Simulation summary

Formula, Space group, System, Theory, Remark, Result, measured
BiNb₂AsS₄, P3̄m1, -, PET-OMAD-S (machine-learned potential), -, cell volume per atom 20 Å³/atom, -
spinel cobalt rhodium oxide, -, -, PBEsol, -, heat of formation -0.7 eV atom⁻¹, -
V₇Fe₆, R3̄m, in the unit cell of Ta₇Fe₆, PBEsol, doubtful, theoretical energy band gap 0.0 eV, -
Zn₂GaAl₃O₈, Cm, "(010) biaxial strain, ε = -3%", MACE-MPA-0 (machine-learned potential), -, cell volume per atom 10 Å³/atom, -
ordered Zr₀.₅Ti₀.₅O₂, P4̄2₁m, -, PBE, -, hole effective mass mh* harmonically averaged over directions 2.570 m_0, -
3R-MoS2, R3m, +2.4% uniaxial strain along [11-20], PET-OMAD-S+D3(BJ) (machine-learned potential), -, cell volume per atom 16 Å³/atom, unstrained MoS2 (R3m): volume = 17.61 Å³/atom (diffraction)
SnSi4Ge5, I-4m2, +3% biaxial strain in the (001) plane, PBE, -, unit-cell edge length a 4.160 Å; lattice parameter c 27.97 Å; calculated density 4.076 g/cm3; nearest-neighbor distance averaged over all atoms 2.490 Å; shortest Sn nearest-neighbour distance 2.639 Å; distance from Sn to its farthest first-shell neighbor 2.639 Å, -
MgY2Te4, P-6m2, +1% biaxial strain in the (0001) plane, r2SCAN, -, hole effective mass mh* harmonically averaged over directions 0.772 m_0; ΔE vs. the undeformed cell 1.514 meV/atom; average in-plane stress (tensile positive) 0.603 GPa, -
chromium diselenide (CrSe₂), -, two-dimensional crystal, HSE06, -, highest spin magnetic moment among all atomic sites 3.069 μB, -
rock-salt sodium fluoride, Fm3̄m, "+2% [110] uniaxial strain, lateral dimensions fixed", vdW-DF-cx, -, lowest zone-center optical phonon frequency (negative if imaginary) 235.9 cm^-1, -
VSi₄C₄Sn, P3m1, -, PBE, -, cell volume per atom 13 Å³/atom, -
VW₂Mo₃C₆, P3m1, -, MACE-MPA-0 (machine-learned potential), -, polycrystalline shear modulus in the Voigt-Reuss-Hill approximation 188.0 GPa; VRH Young's modulus 489.1 GPa; elastic stiffness c11 651.5 GPa; elastic stiffness c12 255.0 GPa; elastic stiffness c13 267.4 GPa; elastic stiffness c33 828.5 GPa, -